Simulation summary

Q: What does HSE06 hybrid DFT give for monoclinic AlBN2 (Pc, no. 7)?
A: The computed VBM–CBM gap is 3.92 eV.

Q: What does GW (G0W0 from r2SCAN) give for triclinic Bi2F12Zn (P-1, no. 2)?
A: The computed VBM–CBM gap is 5.57 eV.

Task: estimate the TM result for OsSi2 (Cmce).
Answer: computed VBM–CBM gap 0.88 eV
Measurements on OsSi2 (Cmce) find a band gap of 1.4 eV (thermal activation of high-temperature resistivity).

Q: What does GGA-PBEsol give for tetragonal Pd3W (I4/mmm, no. 139)?
A: The computed VBM–CBM gap is 0.00 eV.